DFT results

ZrTaMo2Si4 (Pmm2) was studied in PET-OMat-S (machine-learned potential) (remark: without LO-TO splitting), where its top zone-centre optical mode equals 389 cm-1. Within LDA, WTiSSe3 (P3m1) (+2% biaxial strain in the (0001) plane) is found to have a V/N of 20 Å³/atom. Experiment gives unstrained Al1 Li2 Rh1 (F-43m) a volume of 13.57 Å³/atom (diffraction). cubic Al1 Li2 Rh1 (F-43m, cubic) (+2.4% uniaxial strain parallel to [110]) was studied in MACE-MPA-0 (machine-learned potential), where its V/N equals 14 Å³/atom. Within r2SCAN, orthorhombic O6 Pb2 Sc1 Ta1 (Amm2, orthorhombic) ((001) biaxial strain, ε = +2%) is found to have a strain energy of 9.098 meV/atom and an average in-plane stress (tensile positive) of 5.121 GPa. tetragonal Ca1 I4 Li2 (P-42m, tetragonal) was studied in PBEsol (remark: doubtful), where its direction-averaged hole mass m_h (harmonic mean) equals 1.449 m_0. Within PBE, rhombohedral zinc silicon nitride (R3m, rhombohedral) (remark: doubtful) is found to have a total (electronic + ionic) dielectric constant of 11. Within MACE-MPA-0+D3(BJ) (machine-learned potential), trigonal ordered HfS0.5Se1.5 (P3m1, trigonal) ((0001) biaxial strain, ε = -0.5%) is found to have a V/N of 23 Å³/atom. Within HSE06, V6O7F5 (Amm2) (Amm2 order with 43% unlike pairs) is found to have a total magnetic moment per atom of 0.6 μB per atom. Within PW91, an ultrathin sheet of S1 Se1 W1 (biaxial in-plane strain ε = +0.8%) is found to have a computed minimum direct band gap of 1.604 eV. Within LDA, Sc5FeSb3 (P63/mcm) is found to have a total magnetic moment per atom of 0.1 μB per atom. Within PBE, MgZnO2 (R3m) (-1% biaxial strain in the (10-10) plane) is found to have a total (electronic + ionic) dielectric constant of 8. When unstrained MgGeO3 (ilmenite, R-3) is measured, the density is 4.97 g/cm³. Within PBEsol, perovskite magnesium metagermanate (-1.5% uniaxial strain parallel to [001]) is found to have a unit-cell edge length a of 5.160 Å, a lattice constant b of 7.280 Å, a cell length c of 4.888 Å, a ρ of 5.242 g/cm3, a mean NN distance of 1.923 Å and a min. Ge–1NN distance of 1.885 Å. Within PET-OMat-S (machine-learned potential), trigonal Hf1 N3 Ti2 (P-3m1, trigonal) is found to have a V/N of 10 Å³/atom. In experiments on unstrained MgO (Fm-3m), the band gap is 7.7 eV (direct, optical). wurtzite magnesium oxide (P63mc, hexagonal) ((11-20) biaxial strain, ε = -1.5%) was studied in vdW-DF, where its computed minimum direct band gap equals 3.508 eV. Within MACE-MPA-0 (machine-learned potential), lautite (CuAsS) (Pnma, orthorhombic) ((001) biaxial strain, ε = +2.25%) is found to have a strain energy of 3.683 meV/atom and an average in-plane stress (tensile positive) of 1.292 GPa. Within PET-OMAD-S (machine-learned potential), rhombohedral H2 O6 W1 Zr1 (R-3, rhombohedral) is found to have a frequency of the lowest Γ-point optical mode (negative values denote imaginary frequencies) of -1410 cm-1. Experiment gives unstrained VF2 (P42/mnm) a volume of 12.44 Å³/atom (diffraction). rutile-type vanadium(II) fluoride ((001) biaxial strain, ε = -1%) was studied in MACE-MPA-0 (machine-learned potential), where its V/N equals 13 Å³/atom. Within r2SCAN, orthorhombic C1 V1 W1 (Pna21, orthorhombic) is found to have a ΔH_f of -0.4 eV/atom. Within LDA, hexagonal Ga1 In1 O6 Y2 (P-6m2, hexagonal) (at 6 gigapascals) is found to have an electron effective mass of 0.39 m_0. Measurements on CdSe (F-43m) find an electron mass of 0.119 m_e (film, doped, 10.5 nm, 4.2 K, cyclotron resonance). zincblende cadmium selenide (F-43m, cubic) was studied in GLLB-SC, where its electron effective mass equals 0.10 m_0. RbCuCoF5 (Imma) was studied in PBE+U, where its V/N equals 16 Å³/atom. trigonal Mg4 S1 Se1 Te2 (P3m1, trigonal) was studied in PET-OMat-S (machine-learned potential), where its K_0 equals 40 GPa. trigonal In2 Lu1 O6 Y1 (P3m1, trigonal) (at 9 gigapascals) was studied in r2SCAN, where its electron effective mass equals 0.33 m_0. Within LDA, SrSnS2 (P21/c) is found to have a direction-averaged hole mass m_h (harmonic mean) of 0.216 m_0.